## BiNb6Sb (Pm-3)
PBEsol results
a: 5.267 Å

## NaNO2 (Imm2), C substituting for N, 12.5% C
r²SCAN results
a: 3.461 Å
lattice parameter b: 5.384 Å
c-axis lattice parameter: 5.518 Å
⟨dNN⟩ (dopant site, 2-fold coordination): 1.244 Å
relative change in volume per atom: 0.484 %

## molybdenite (MoS2) (P63/mmc), Bi_Mo, substitution level 1/8
PBE+D3(BJ) results
a: 3.254 Å
c-axis lattice parameter: 11.87 Å
⟨dNN⟩ (dopant site, 6-fold coordination): 2.619 Å
relative change in volume per atom: 5.077 %

## Ag2F (P-3m1), N_F, substitution level 1/9
LDA results
a: 2.924 Å
c-axis lattice parameter: 5.532 Å
⟨dNN⟩ (dopant site, 6-fold coordination): 2.265 Å
relative change in volume per atom: -0.298 %

## RbAsO2 (Pbcm)
r²SCAN results
a: 7.416 Å
lattice parameter b: 7.803 Å
c-axis lattice parameter: 5.489 Å
mass per unit volume: 4.023 g cm⁻³
mean nearest-neighbour distance: 2.022 Å
average distance from Rb to its 8 nearest neighbors: 3.040 Å
measured: a = 7.297, b = 7.752, c = 5.411 Å (diffraction, on the paper's own axes)

## ZrHfAl4C5 (Cm), Ge_Al (site 2 of 4), substitution level 1/12
PBE results
a: 5.777 Å
lattice parameter b: 3.336 Å
c-axis lattice parameter: 13.86 Å
⟨dNN⟩ (dopant site, 4-fold coordination): 1.996 Å
relative change in volume per atom: -0.012 %

## ordered Hf0.5Ti0.5SiO4 (P1)
PBE results
remark: doubtful
a: 5.303 Å

## L11 CuPt
PBE results
a: 2.736 Å
c-axis lattice parameter: 12.96 Å
measured: a = 2.7, c = 12.9 Å (L1_1 (rhombohedral, ordered))

## GaAl4As5 (Imm2), Ge substituting for As (next to 3 Al and 1 Ga), 10% Ge
LDA results
a: 4.002 Å
lattice parameter b: 20.04 Å
c-axis lattice parameter: 5.611 Å
⟨dNN⟩ (dopant site, 4-fold coordination): 2.428 Å
relative change in volume per atom: 0.347 %

## InSc2N3 (Immm)
PBEsol results
a: 3.215 Å
lattice parameter b: 4.531 Å
c-axis lattice parameter: 9.563 Å
mass per unit volume: 5.884 g cm⁻³
mean nearest-neighbour distance: 2.221 Å
shortest nearest-neighbor distance: 2.199 Å

## Pd2SrAs2 (I4/mmm), Ag_Pd, 25% Ag doping
r²SCAN results
a: 4.400 Å
c-axis lattice parameter: 10.54 Å
⟨dNN⟩ (dopant site, 4-fold coordination): 2.645 Å
relative change in volume per atom: 2.332 %

## WGeSi (I4mm)
PBEsol results
a: 3.252 Å
c-axis lattice parameter: 8.003 Å
mass per unit volume: 11.16 g cm⁻³
mean nearest-neighbour distance: 2.627 Å
shortest nearest-neighbor distance: 2.626 Å